Simulation summary

Sc5HfAu4 (P4/mmm, #123) was studied in PBEsol, where its formation energy equals -0.6 eV per atom.
Cr8N (P42/mnm, #136) was studied in PBEsol (remark: without LO-TO splitting), where its highest zone-center phonon equals 747 cm⁻¹.
Within PBEsol, K3SF (Pm-3m, #221) is found to have an electron effective mass of 0.32 electron masses.
Within OFR2, AgCO3 (R-3c, #167) (+3% (0001) biaxial strain, out-of-plane dimension fixed) is found to have a theoretical band gap of 0.0 eV.
C5FeO5 (C2/c, #15) (at 3 GPa) was studied in DD-r2SCANH, where its theoretical smallest direct gap equals 6.351 eV.
Within HSE06, LaCoGa6 (P4/mmm, #123) (remark: without LO-TO splitting) is found to have a highest zone-center phonon of 262 cm⁻¹.
Within LDA, MgNb2S4 (Imm2, #44) (at 4 GPa) (remark: doubtful: the gap is so narrow that the bands may be crossed or inverted) is found to have a theoretical band gap of 0.1 eV.
Within r2SCAN, Ru4Au5 (I4/mmm, #139) is found to have a volume of 16 Å³ per atom.
CrPt12Zn3 (P4/mmm, #123) was studied in r2SCAN, where its magnetic moment equals 0.2 μB per atom.
Ca3SiO (Pnma, #62) (-0.75% strain applied along the [100] axis) was studied in HSE06, where its lattice constant a equals 6.605 Å, its lattice constant b equals 9.429 Å, its lattice constant c equals 6.683 Å, its density equals 2.622 g/cm³, its mean distance to the nearest neighbour equals 2.508 Å and its shortest distance from Si to its first shell of neighbours equals 3.099 Å. Measurements on Ca3SiO (Pnma) find a = 6.666, b = 9.426, c = 6.676 Å (diffraction, on the paper's own axes).
Ag3TeS3F (R3m, #160) was studied in r2SCAN, where its theoretical smallest direct gap equals 1.528 eV.
TiHf2S3Se3 (R3, #146) was studied in PBEsol (remark: doubtful: the gap is so narrow that the bands may be inverted), where its hole mass (harmonic mean over directions) equals 0.227 m_e.
PdPt3Sn8 (Pm-3m, #221) was studied in r2SCAN, where its volume equals 23 Å³ per atom.
Zn3SiSe2F6 (P-3m1, #164) was studied in r2SCAN+D3(BJ), where its formation energy equals -2.1 eV per atom.
MnNb2S4Se2 (P3m1, #156) (collinear AFM, moments changing sign from one (0001) plane to the next) was studied in rVV10, where its lattice constant a equals 3.382 Å, its lattice constant c equals 18.81 Å, its density equals 4.696 g/cm³ and its mean distance to the nearest neighbour equals 2.498 Å.
Ti3PtAu2 (P4/mmm, #123) was studied in PBEsol+DMFT, where its largest lasting moment of a d shell in the paramagnet equals 0.607 μB, its largest instantaneous moment of a d shell equals 1.751 μB and its mass enhancement of the quasiparticles equals 1.403.
UCu2Si2 (I4/mmm, #139) was studied in HSE06, where its density of states within about 0.4 eV of the Fermi level equals 0.296 states/eV per atom and its largest spin moment on one atom equals 2.462 μB. Experiment gives it an ordered moment of 2 μB (for U, neutron powder diffraction).
SnGeSSe3 (P21/m, #11) ((100) biaxial strain, ε = +4.5%) was studied in rev-vdW-DF2 (remark: doubtful: it relaxed to a cell whose proportions differ from the given one's by over 8%), where its energy relative to the unstrained cell equals 28.90 meV/atom and its mean in-plane stress, positive in tension equals 3.855 GPa.
PtO2 (Pa-3, #205) ((111) biaxial strain, ε = -2.4%) was studied in AM05, where its theoretical band gap equals 0.0 eV. In experiments on PtO2 (P-3m1), the band gap is 1.3 eV (film, optical).
CuNbSe3 (R-3, #148) was studied in EV93, where its reflectance at 589 nm equals 44.02 %, its refractive index at 589 nm equals 2.584, its extinction coefficient at 589 nm equals 2.370, its refractive index at 193 nm equals 1.717 and its extinction coefficient at 193 nm equals 1.649.
BaGeBr6 (Fm-3m, #225) was studied in r2SCAN, where its volume equals 45 Å³ per atom.
NpPd5Al2 (I4/mmm, #139) was studied in PBEsol (remark: not the ground state), where its theoretical band gap equals 0.0 eV. In experiments on NpPd5Al2 (I4/mmm), the band gap is 0 eV (ZrNi2Al5 type, a metal, no gap).
Within HSE06+D3(BJ), TiZr2S5Se (Cm, #8) ((001) biaxial strain, ε = -2.25%) is found to have a theoretical band gap of 1.0 eV.
Within HSE06, Ag2ZnSnS4 (I-42m, #121) (at 3 GPa) is found to have a lattice constant a of 5.413 Å, a lattice constant c of 12.09 Å, a density of 4.952 g/cm³, a mean distance to the nearest neighbour of 2.387 Å, a shortest distance from Sn to its first shell of neighbours of 2.392 Å and a longest distance from Sn to its first shell of neighbours of 2.392 Å. Measurements on Ag2ZnSnS4 (pirquitasite, I-4) at ambient pressure find a density of 4.822 g/cm³ (calculated from X-ray cell, X-ray diffraction). Measurements on Ag2ZnSnS4 (pirquitasite, stannite type, I-42m) at ambient pressure find a = 5.786, c = 10.829 Å.